DFT results

Q: What does r²SCAN+rVV10, against HSE06's band edges give for the H_i defect in Na2SnSe2 [Pnma]?
A: The acceptor level of interstitial hydrogen above the valence-band maximum is 0.75 eV and the depth of the defect's deepest level from the nearer band edge is 0.75 eV.

Task: estimate the HSE06 result for ErHS [P4/nmm] (remark: 4f levels left out).
Answer: calculated band gap 0.9 eV

Q: What does r²SCAN give for PrCuAl3 [I4mm] (remark: 4f moments left out)?
A: The net magnetic moment μ is 0.0 μB per atom.

Task: estimate the r²SCAN+rVV10 result for Mg14ZnO15 [I4/m].
Answer: net magnetic moment μ 0.0 μB per atom

Task: estimate the r²SCAN+rVV10 result for a (001)-oriented Rh2TlP2 surface [I4/mmm].
Answer: work function φ 3.4 eV

Q: What does r²SCAN give for Ni9Bi3As8 [R-3m]?
A: The atomic volume is 16 Å3/atom.

Task: estimate the r²SCAN result for CsLaSnH [Cmcm].
Answer: net magnetic moment μ 0.0 μB per atom

Q: What does r²SCAN give for GaRhO3 [R-3]?
A: The ΔE_f is -1.4 eV/atom.

Q: What does PBE give for fluorite-type NbH2?
A: The atomic volume is 8 Å3/atom.
When it is measured, the volume is 7.92 Å³/atom (diffraction).

Q: What does GW (G₀W₀@r²SCAN) give for Y2BrF5 [P2_1/c] (start: r²SCAN)?
A: The calculated band gap is 7.8 eV.

Task: estimate the r²SCAN result for Sr2MnIrGe2 [P-4m2].
Answer: net magnetic moment μ 0.5 μB per atom

Q: What does PBE give for RaIr2 [Fd-3m]?
A: The atomic volume is 22 Å3/atom.

Q: What does r²SCAN give for LiYF4 [P4/nbm]?
A: The calculated density is 4.06 g/cc and the decomposition energy (negative if stable) is 17 meV atom⁻¹.
Measurements on LiYF4 (I41/a) find a density of 3.98 g/cm³ (single crystal, 300 K).

Task: estimate the PBE result for HfRe [Pm-3m].
Answer: ΔE_f -0.3 eV/atom

Q: What does r²SCAN give for ScFeSi [Pnma] (ISPIN = 1)?
A: The ΔE_f is -0.5 eV/atom.

Task: estimate the r²SCAN result for Si53Se [F-43m].
Answer: compression modulus 94 GPa

Task: estimate the PBE result for a (011)-oriented ScGa2 surface [Imma].
Answer: work function φ 4.4 eV

Task: estimate the HSE06 result for chalcopyrite-type LiPN2.
Answer: calculated band gap 5.1 eV

Q: What does r²SCAN give for Rh3Te [I4/mmm] (remark: the magnetic order is undecided)?
A: The largest atom-resolved magnetic moment is 0.61 Bohr magnetons, the magnetic polarization J is 0.11 T, the unsigned degree of spin polarisation at E_F is 25 % and the energy of the lowest non-ferromagnetic order relative to the ferromagnetic state is -1 meV per magnetic atom.

Task: estimate the r²SCAN result for NaH [P6_3/mmc].
Answer: atomic volume 14 Å3/atom
Experimentally, NaH (Fm-3m) has a volume of 14.53 Å³/atom (diffraction).

Q: What does PBEsol give for ScOsSi [P-62m]?
A: The calculated density is 9.69 g/cc and the density of states at the Fermi level is 0.26 per eV per atom.

Task: estimate the PBE result for a +0.5% strained surface of HO–Si–S–Si(NH)–OH dimers.
Answer: energy cost of strain and steric crowding 0.84 eV per dimer and electron removal energy 4.63 eV

Task: estimate the GLLB-SC result for YBiV2O8 [I-4m2].
Answer: calculated E_g,dir − E_g (GLLB-SC) 0.26 eV

Q: What does r²SCAN+rVV10 give for Cs3Er2Cl9 [R-3c]?
A: The atomic volume is 31 Å3/atom.